Crystal	Space group	Case	Method	Remark	Result	experiment
ZrTiNb2N4	P3m1	neutral Ti-on-Zr antisite, 32-atom cell	TM	-	density of states within about 0.4 eV of the Fermi level 0.344 states/eV per atom	-
6R-TaSe2	R3m	substitutional N on the Se site (site 3 of 4), 1 out of 16	rVV10	-	density of states within about 0.4 eV of the Fermi level 0.557 states/eV per atom	-
Zr2Fe2In	P4/mbm	-	HISS	doubtful: the cells may be in different spin or electronic states, so their differences needn't come from the stated change	density of states within about 0.4 eV of the Fermi level 0.355 states/eV per atom; spin polarisation near the Fermi level -6.05 %; largest spin moment on one atom 3.215 μB	-
SrNiSn2Ge	I4mm	neutral Ni-on-Ge antisite defect, 25-atom supercell	r2SCAN meta-GGA	-	density of states within about 0.4 eV of the Fermi level 0.405 states/eV per atom	-
Nb4MoCN4	P3m1	Hf substituting for Nb (site 2 of 4), 1 in 16	TM	-	density of states within about 0.4 eV of the Fermi level 0.227 states/eV per atom	-
Sc6In2N	Fm-3m	-	AM05	-	density of states within about 0.4 eV of the Fermi level 0.904 states/eV per atom	-
CuMnRhSe4	Imma	substitutional As on the Se site (next to 1 Cu, 2 Mn and 1 Rh), 1 out of 16	r2SCAN meta-GGA	not the ground state	density of states within about 0.4 eV of the Fermi level 0.373 states/eV per atom; spin polarisation near the Fermi level 39.58 %; net spin moment of the cell 11.7 μB; largest spin moment on one atom 3.577 μB	-
Mg2IrAl3	R-3m	-	rev-vdW-DF2	-	density of states within about 0.4 eV of the Fermi level 0.346 states/eV per atom	-
Ti7Sn4	R-3m	-	r²SCAN-L	-	density of states within about 0.4 eV of the Fermi level 1.040 states/eV per atom	-
Np3Se4	I-43d	substitutional P on the Se site, 12.5% P doping	DFT (PBEsol)	-	density of states within about 0.4 eV of the Fermi level 2.504 states/eV per atom; spin polarisation near the Fermi level 96.10 %; net spin moment of the cell 24.98 μB; largest spin moment on one atom 3.651 μB	-
KTiF2Cl2	P4/mmm	substitutional Ba on the K site, 1 out of 4	DFT (PBEsol)	-	density of states within about 0.4 eV of the Fermi level 0.379 states/eV per atom; spin polarisation near the Fermi level 98.25 %; net spin moment of the cell 5 μB; largest spin moment on one atom 0.915 μB	-
Cr3Fe2Ir4	Immm	-	r²SCAN+rVV10	not the ground state	density of states within about 0.4 eV of the Fermi level 0.986 states/eV per atom; spin polarisation near the Fermi level 9.53 %; largest spin moment on one atom 3.017 μB	-
Hf3Ge2	P4/mbm	Co substituting for Hf (6-fold site), 8.33% Co	WC	-	density of states within about 0.4 eV of the Fermi level 0.650 states/eV per atom	-
FeCoPtNi5	P4/mmm	-	DFT (PBEsol)	-	density of states within about 0.4 eV of the Fermi level 1.150 states/eV per atom; spin polarisation near the Fermi level -53.84 %; largest spin moment on one atom 2.844 μB	-
Ti4NbNi3Ge4	Pm	neutral Ni-on-Ti antisite defect (next to 5 Ge), 24-atom supercell	r2SCAN meta-GGA	-	density of states within about 0.4 eV of the Fermi level 0.702 states/eV per atom	-
MgPtAu6	C2/m	-	AM05	-	density of states within about 0.4 eV of the Fermi level 0.330 states/eV per atom	-
Fe3Co7Pd2	Pmmm	neutral interstitial H, 36-atom supercell	r²SCAN+rVV10	-	density of states within about 0.4 eV of the Fermi level 0.718 states/eV per atom; spin polarisation near the Fermi level -63.99 %; net spin moment of the cell 65.97 μB; largest spin moment on one atom 3.091 μB	-
IrCo4Pt	C2	-	r2SCAN meta-GGA	-	density of states within about 0.4 eV of the Fermi level 0.964 states/eV per atom; spin polarisation near the Fermi level -56.91 %; largest spin moment on one atom 1.985 μB	-
MgPt5Ga	P4/mmm	Al substituting for Ga, 1 in 4	HSE06 hybrid DFT	-	density of states within about 0.4 eV of the Fermi level 0.543 states/eV per atom	-
TiNb5C3	R3	neutral C vacancy, 36-atom supercell	HSE12	-	density of states within about 0.4 eV of the Fermi level 0.316 states/eV per atom	-
Ta2ReS5Se	Cm	-	HSE06+D3(BJ)	-	density of states within about 0.4 eV of the Fermi level 0.319 states/eV per atom	-
Si6C	R3m	substitutional S on the C site (site 1 of 2), 1 out of 8	r2SCAN meta-GGA	-	density of states within about 0.4 eV of the Fermi level 0.049 states/eV per atom	-
Co20Al3B6	Fm-3m	-	PBEsol+SOC	-	density of states within about 0.4 eV of the Fermi level 1.100 states/eV per atom; largest spin moment on one atom 1.106 μB; largest orbital moment on one atom, in size 0.051 μB	ordered moment 0.6 μB (for Co, thermomagnetic measurement)
MgLa2Zn3Al4	C222	-	DFT (PBEsol)	-	density of states within about 0.4 eV of the Fermi level 0.341 states/eV per atom	-